DFT results

| formula | space group | case | theory | remark | result | expt. |
|---|---|---|---|---|---|---|
| CaCuF4 | I4/mcm | - | r2SCAN+U | - | wavenumber of the strongest IR band 325 cm-1; band strength A of the most intense infrared absorption 367 km/mol per formula unit; volume-normalised total infrared band strength 19.18 km/mol per Å³; IR intensity ratio I_max/ΣI 26 %; highest Γ-point phonon frequency without LO–TO splitting 510 cm-1 | - |
| magnesium indium bromide MgInBr3 | P63/mmc | - | r2SCAN+rVV10 | - | ρ 4.32 g/cc; E_hull (compound itself excluded from the hull) 52 meV/atom; cohesive energy Ec 3.04 eV/atom | - |
| Co3Ni intermetallic | Pm-3m | - | DFT (r2SCAN) | - | width of the spectral range with hyperbolic behavior 0.00 eV; chroma in the L*a*b* color space 4; CIE L* 81; red–green coordinate a* 4; CIE b* 1; minimum principal-axis plasma energy ħω_p,min 7.22 eV | - |
| indium gallium telluride InGaTe3 | Cc | - | DFT-PBEsol | - | band strength A of the most intense infrared absorption 130 km/mol per formula unit; volume-normalised total infrared band strength 4.54 km/mol per Å³; IR intensity ratio I_max/ΣI 17 %; highest Γ-point phonon frequency without LO–TO splitting 216 cm-1 | - |
| copper indium sulfide CuIn5S8 | F-43m | - | DD-r2SCANH with spin-orbit coupling | - | lowest direct band-to-band transition energy minus band gap in DD-r2SCANH 0.07 eV | - |
| Al3BP4 | P-43m | - | DFT (r2SCAN) | - | shear modulus G 65 GPa; modulus of elasticity in tension 160 GPa | - |
| cadmium zinc oxide CdZn3O4 | P3m1 | - | Boltzmann equation in r2SCAN | - | coherence fraction κC/(κP + κC) at 300 K from r2SCAN BTE calculations 1.02 %; max-to-min anisotropy ratio of the phonon thermal conductivity at 300 K from r²SCAN BTE calculations 2.14; lowest directional κL at 300 K (r2SCAN, phonon BTE) 7.17 W m-1 K-1; mean phonon Γ/ω at 300 K (r2SCAN BTE) 1.22 %; isotropic average of the lattice thermal conductivity at 300 K at the r2SCAN level 12.6 W m-1 K-1 | - |
| LiSnF3 | P21/c | - | the Bethe-Salpeter equation for an X-ray absorption spectrum (on r2SCAN's bands) | at one of F's 3 sites | Bethe–Salpeter F 1s photoabsorption cross section at the lowest-energy peak 0.94 Mb | - |
| InGeSe3 | R-3 | temperature: 300 | r2SCAN+rVV10 | - | lattice thermal conductivity along the c axis at 300 K (BTE, r2SCAN) 1.20 W m-1 K-1 | - |
| MgSrLiSiN3 | C2/m | - | hybrid DFT (HSE06) | - | computed direct band gap 4.35 eV | - |
| chalcopyrite AlCuTe2 | - | - | HSEsol | - | computed VBM–CBM gap 2.23 eV | band gap 2.06 eV |
| CuBeGaSe3 | Cm | - | DFT (r2SCAN) | - | ε∞ (r2SCAN) 7.68 | - |
| hafnium titanium oxide Hf2TiO6 | P42/mnm | - | DD-r2SCANH with spin-orbit coupling | - | lowest direct band-to-band transition energy minus band gap in DD-r2SCANH 0.04 eV | - |
| Ba3MoO6 | P21/c | (11-2) surface | DFT (r2SCAN) | - | E_surf 0.66 J m-2 | - |
| dysprosium manganese palladium oxide Dy2MnPdO6 | P21/c | temperature: 300 | Boltzmann equation in PET-OMat, on a structure that the potential relaxed and DFT didn't | - | average phonon linewidth as a percentage of frequency at 300 K from a BTE calculation with a machine learning potential (MLP) 3.90 %; ratio of coherences' conductivity κC to total lattice thermal conductivity at 300 K (Boltzmann equation, machine-learned force field) 20.00 %; Γ_4ph/Γ_total of heat-carrying modes (300 K, BTE, ML potential) 15.0 %; mean free path above which phonons carry half of the heat at 300 K (Boltzmann transport, machine-learned potential) 21.6 nm | - |
| Al2Fe3Si3O12 | Ia-3d | - | r2SCAN+U | - | shear modulus G 96 GPa; modulus of elasticity in tension 245 GPa | shear modulus 92.1 GPa (polycrystal, ultrasonic), Young's modulus 241.8 GPa (almandine) |